[r²SCAN] CaSbO₂Cl in #11: calculated minimum vertical band gap = 4.294 eV
[M06] K₂PtS₂ in #71, +1% biaxial strain in the (010) plane: calculated minimum vertical band gap = 4.103 eV
[HSE12] Ga₃P₂As in #115, on the lattice of In3P2As: calculated minimum vertical band gap = 0.559 eV
[mBEEF] LiCuF₂ in #166: calculated minimum vertical band gap = 3.264 eV
[HSE06] InGaAl2P4 in Amm2: calculated minimum vertical band gap = 2.196 eV
[HSE06] ordered Mg₀.₅Zn₀.₅O in #160, +3.6% biaxial strain in the (10-10) plane, other dimensions held: calculated minimum vertical band gap = 2.943 eV [observed: Mg0.5Zn0.5O (alloy, P63mc): band gap = 4.5 eV (film)]
[PBEsol] ordered CdS₀.₄Se₀.₆ in #160, -0.5% biaxial strain in the (0001) plane: calculated minimum vertical band gap = 0.512 eV
[M06] Zn2Cd3SSe4 in Imm2, +0.75% biaxial strain in the (001) plane (remark: doubtful: the k-mesh, or the interpolation on it, may be too coarse): calculated minimum vertical band gap = 2.197 eV